DFT results

1. V7SbO12 (space group C2/m): PBE+U total magnetic moment per atom 0.70 Bohr magnetons per atom
2. L10 iron palladium: GGA-PBEsol average volume per atom 13.3 Å3/atom
3. Nb2CuCo (space group P4/mmm), uniaxially strained by -3% along [110], zero transverse strain: GGA-PBE average DOS within approximately ±0.4 eV of the Fermi level 0.931 states/eV per atom, max. atomic spin moment m_s 0.555 μB, total energy per atom referenced to zero strain 8.715 meV/atom, axial stress under uniaxial loading (tensile positive) -6.185 GPa
4. Li3Cu (space group Pm-3m), at the lattice parameters of Au3Cu: WC computed VBM–CBM gap 0.00 eV
5. Ta2Nb3C5 (space group R-3m), +1% biaxial strain in the (0001) plane: GGA-PBE average volume per atom 11.4 Å3/atom
6. SnPbS2 (space group P4/nmm), at the lattice parameters of SnPbSe2: PBE0 computed direct band gap 1.575 eV
7. LaRu3Sn2 (space group P6/mmm): PET-OMat-S (machine-learned potential) incompressibility 133 GPa
8. Li5SbO5 (space group C2/m), -1.5% uniaxial strain along [001]: PET-OMat-S (machine-learned potential) average volume per atom 9.9 Å3/atom [observed: unstrained Li5SbO5 (C2/m): volume = 9.64 Å³/atom (diffraction)]
9. rock-salt YSe (space group Fm-3m), -1.2% biaxial strain in the (001) plane: MACE-MPA-0 (machine-learned potential) lowest zone-center optical phonon frequency (negative if imaginary) 166.5 cm^-1
10. gallium(III) nitride: HSE computed direct band gap 3.235 eV [observed: band gap = 3.4 eV (wurtzite, at Γ)]
11. NiCuAl (space group P3m1): PET-OMat-S (machine-learned potential) average volume per atom 12.4 Å3/atom
12. ZnSnO2 (space group P4mm): rVV10 (remark: doubtful) m_h* (harmonic average over directions) 1.297 m0
13. ordered Hf0.5Zr0.5Se2 (space group P2_1/m): HSE06@PBE computed direct band gap 1.538 eV
14. LiAu2CuSe2 (space group P-6m2): PET-OMAD-S (machine-learned potential) lowest zone-center optical phonon frequency (negative if imaginary) -68.14 cm^-1
15. Ge2As2Te5 (space group P-3m1), biaxial ε_∥ = +1.2%, (0001) plane: HSEsol computed VBM–CBM gap 0.48 eV
16. ordered HgS0.5Se0.25Te0.25 (space group P3m1), -3% biaxial strain in (11-20), no Poisson relaxation: GGA-PBE total energy per atom referenced to zero strain 17.26 meV/atom, mean in-plane stress σ_∥ (positive = tensile) -3.169 GPa
17. CoPd3Ge2Si2 (space group Pm): GGA-PBE E_f -0.44 eV per atom
18. Ta3Ti3C4 (space group P3m1): DFT-LDA (remark: doubtful: it includes the strain energy of another functional's geometry) E_f -0.62 eV per atom
19. PtBi4 (space group P4/nbm), +5.4% shear strain between [110] and [001]: WC computed VBM–CBM gap 0.00 eV
20. sodium tetrabromogallate (space group Cmcm): r²SCAN computed direct band gap 4.008 eV
21. ordered SrHf0.5Ti0.5O3 (space group P4/mmm), P = 6 GPa: PET-OMAD-S (machine-learned potential) average volume per atom 12.3 Å3/atom
22. L12 YIn3: PW91 E_f -0.43 eV per atom
23. Ni2RhAl3 (space group P4/mmm): GGA-PBEsol E_f -0.79 eV per atom
24. sulphur (space group P3_121): PET-MAD-S 1.6+D3(BJ) (machine-learned potential) incompressibility 14 GPa [observed: S (amorphous, glassy): bulk modulus = 7.9 GPa (273 K)]